With DFT-PBEsol, we obtain for YSb₂O₄Cl in P4/mmm a softest optical mode frequency at q = 0 (negative if unstable) of 72.96 cm^-1, an average high-frequency dielectric constant of 6.322 and a long-wavelength index of refraction (isotropic average) of 2.514.
Calculations on Sc5Pt4Sn in P4/mmm with SCAN yield a density of states within about 0.2 eV of the Fermi energy of 0.526 states/eV per atom.
With DFT (r2SCAN), we obtain for In₂Ga₃N₅ in R3m a computed band gap of 0.51 eV. Experimentally, In2Ga3N5 (alloy, P63mc) has a band gap of 2.05 eV (film, optical transmission).
Calculations on Ti₂Mo₂C₃ in R3̄m with PBEsol+DMFT yield a computed band gap of 0.00 eV.
With DFT-PBEsol, we obtain for LiFeBr2I2 in C2 (-1.5% biaxial strain in the (001) plane) an electron effective mass m* of 3.75 m_0.
Calculations on tetragonal calcium titanium oxide perovskite with rigid-ion Morse (force field) (remark: without LO-TO splitting) yield a highest phonon wavenumber at q = 0 (without LO–TO splitting) of 899 cm^-1.
With MS1, we obtain for MgCdSn2O6 in R3 a directionally averaged hole effective mass (harmonic mean) of 2.194 m_0.
With SevenNet-l3i5 (machine-learned potential), we obtain for PbIrF₆ in R3̄ (remark: doubtful: it relaxed to a cell whose proportions differ from the given one's by over 8%) a V/N of 18.4 Å³/atom.